First-principles data

Calculations on Ru4Co4Si3Ge [Pm] with DFT (r2SCAN) yield an a-axis lattice constant of 5.050 angstrom, a lattice parameter b of 4.003 angstrom, a cell length c of 7.212 angstrom, a D_calc of 9.104 g/cc, a mean NN distance of 2.393 angstrom and an interaxial angle β in the conventional cell of 94.39 °. Calculations on the (10-10) surface of Sc2ZrAl6 [P6/mmm] (19.9 Å film) with DFT (r2SCAN) yield a N(E) within ~0.2 eV of EF of 0.412 states/eV per atom. With optB88-vdW, we obtain for TaAl(100) [I4_1/amd] (9.8 Å film) a workfunction of 4.64 eV. With DD-r²SCANH, we obtain for CaC2-type BaO2 a calculated widest gap in the density of states around EF of 5.277 eV and a calculated ε(lowest unoccupied) − ε(highest occupied) of 5.277 eV. With PET-MAD-S 1.6 (machine-learned potential), we obtain for Zr2V3Ir [R-3m] an isotropic shear modulus μ (Hill approximation) of 55.19 GPa, a VRH-averaged elastic modulus E of 145.8 GPa, an elastic stiffness coefficient c11 of 189.8 GPa, an elastic stiffness coefficient c12 of 102.4 GPa, an elastic stiffness coefficient c13 of 100.9 GPa and an elastic stiffness coefficient c33 of 242.6 GPa. With hybrid DFT (HSE06), we obtain for Sr2Ag(101) [I4/mcm] (15.8 Å film) a workfunction of 2.55 eV. Calculations on a neutral missing As atom (v_As) (site 2 of 7) in Ga2Al5As7 [R3m] (42-atom cell, from the pure elements) with AM05 (remark: doubtful: it includes the strain energy of another functional's geometry) yield an E_f of 3.23 eV. With DFT (r2SCAN), we obtain for La2Ni2GeSi [P4mm] an a-axis lattice constant of 4.210 angstrom and a cell length c of 6.955 angstrom. Calculations on the (001) surface of VB3 [C2/m] (11.0 Å film) with mBEEF (remark: doubtful: it includes the strain energy of another functional's geometry) yield a surface formation energy of 3.58 J m⁻². With DFT (r2SCAN), we obtain for B incorporated on the C sublattice (B_C) in Nb4AlSnC2 [P-6m2] (1 in 8) a N(E) within ~0.4 eV of EF of 0.438 states/eV per atom. With WC, we obtain for MgScHf(100) [P4/nmm] (11.1 Å film) a N(E) within ~0.2 eV of EF of 1.119 states/eV per atom. Calculations on the (11-20) surface of Sc2MnRh3 [P-3m1] (8.8 Å film) with AM05 (remark: doubtful: it includes the strain energy of another functional's geometry) yield a surface formation energy of 2.04 J m⁻². Calculations on the (010) surface of Au3In5Sb [Imm2] (13.9 Å film) with DFT (LDA) (remark: doubtful) yield a N(E) within ~0.2 eV of EF of 0.446 states/eV per atom. Calculations on Ni incorporated on the Zn sublattice (Ni_Zn) in LaZnC [C2/m] (1 in 8) with r²SCAN+rVV10 yield a N(E) within ~0.4 eV of EF of 0.664 states/eV per atom. With SCAN+rVV10, we obtain for RbCrSe2(11-20) [R3m] (7.6 Å film) an EA of 2.94 eV. Calculations on Cs4CaF5(001) [I4/m] (9.0 Å film) with HSEsol (remark: doubtful: it includes the strain energy of another functional's geometry) yield a surface formation energy of 0.20 J m⁻². Calculations on Y2Cu2Te [P-6m2] with DFT (LDA) yield a N(E) within ~0.4 eV of EF of 0.611 states/eV per atom. With vdW-DF-cx, we obtain for the (110) surface of CaLa3Pt2 [Pmc21] (8.6 Å film) a workfunction of 1.54 eV. With DFT (r2SCAN), we obtain for K2Pt(111) [Fm-3m] (8.6 Å film) a surface formation energy of 0.19 J m⁻². Calculations on ScGe(001) [Pnma] (8.1 Å film) with DFT (PBEsol) yield a surface formation energy of 1.79 J m⁻². With hybrid DFT (HSE06), we obtain for W substituting for Nb in Nb3Ga2C [P4132] (1 in 12) (remark: doubtful: it includes the strain energy of another functional's geometry) a substitutional energy of 1.39 eV. With DFT (LDA), we obtain for CdAlBiTe [Cm] a mean atomic volume of 32.0 Å³ per atom. With vdW-DF3-opt1, we obtain for W5RuPt4 [P4/mmm] (remark: doubtful: it includes the strain energy of another functional's geometry) a formation energy of -0.17 eV atom⁻¹. In the lab, bulk AuIn (phase not stated) shows a band gap of 0 eV (a metal, no gap). With HISS+SOC, we obtain for AuIn(10-10) [P6_3/mmc] (3.7 Å film) a calculated bandgap energy of 0.00 eV. Calculations on the neutral Ca self-interstitial (Ca_i) in Sr2CaAu4Ga3 [P-4m2] (30-atom cell) with r²SCAN+SOC yield a N(E) within ~0.4 eV of EF of 0.449 states/eV per atom. As measured, YTaO4 (C2/c) has an optical gap of 5.0 eV (single crystal, absorption edge from Tauc plots of polarized transmittance). Calculations on M-YTaO4 [C2/c] with r²SCAN+rVV10 yield a calculated smallest valence-to-conduction band gap at the same k-point of 4.788 eV. With hybrid DFT (HSE06), we obtain for La2Al2Se(10-11) [R-3m] (14.9 Å film) (remark: doubtful: it includes the strain energy of another functional's geometry) a surface formation energy of 1.17 J m⁻². Calculations on KCrSeTe [R3m] with DFT (r2SCAN) yield a net magnetization of 0.75 μB/atom. Calculations on the (100) surface of BaPd2Al5 [Immm] (10.4 Å film) with r²SCAN+rVV10 yield a workfunction of 3.92 eV. Calculations on Na substituting for Te in hexagonal GaTe [P63/mmc] (1 in 16) with rev-vdW-DF2 (remark: doubtful: it includes the strain energy of another functional's geometry) yield a substitutional energy of 1.26 eV. With SevenNet-0 (machine-learned potential), we obtain for Zr2NiP2(10-10) [P6_3/mmc] (9.7 Å film) a surface formation energy of 1.74 J m⁻². Calculations on BaMg2AuAg [I4mm] with DFT (PBEsol) yield a formation energy of -0.41 eV atom⁻¹.